2H-aluminum monophosphide / PW91 / calculated maximum gap around the Fermi energy: 1.953 eV / calculated highest occupied to lowest unoccupied eigenvalue gap: 1.953 eV [experiment: AlP (F-43m): band gap 2.5 eV (4 K, excitonic edge of the indirect gap)]
Pb4Ti2Sb2O13 [Imm2], neutral O vacancy (site 5 of 7), 42-atom cell / PBE / calculated maximum gap around the Fermi energy: 0.979 eV / calculated highest occupied to lowest unoccupied eigenvalue gap: 0.979 eV
TaNb<sub>2</sub>N<sub>3</sub> (010) [#38], 8.8 Å film / PBEsol / surface energy per unit area: 3.30 J m-2
GST-124 (GeSb<sub>2</sub>Te<sub>4</sub>) [#166], (10-11) face, 7.3 Å film / PBE / density of states within about 0.2 eV of the Fermi energy: 0.485 states/eV per atom
GaAlN<sub>2</sub> [#156] / HSE06 / calculated maximum gap around the Fermi energy: 4.132 eV / calculated highest occupied to lowest unoccupied eigenvalue gap: 4.132 eV
Hf<sub>2</sub>SSe<sub>2</sub>Te [#156] / r2SCAN (remark: doubtful: it includes the strain energy of another functional's geometry) / formation energy per atom: -1.47 eV atom⁻¹
MoCrC<sub>2</sub> [#164] / PBEsol / cell length a: 2.805 Å / c-axis lattice parameter: 5.431 Å / ρ<sub>calc</sub>: 7.716 g/cm³ / nearest-neighbor distance averaged over all atoms: 2.083 Å / min. internuclear distance: 2.050 Å
HfZrS<sub>4</sub> [#164], I atom occupying a S lattice site (site 3 of 4), 1 in 24 / PBE+D3(BJ) (remark: doubtful: the moment doesn't fit the electron count, so bands are partly filled on this k-mesh) / cell spin magnetic moment: 0.580 μ_B / highest spin moment of any atom: 0.083 μ_B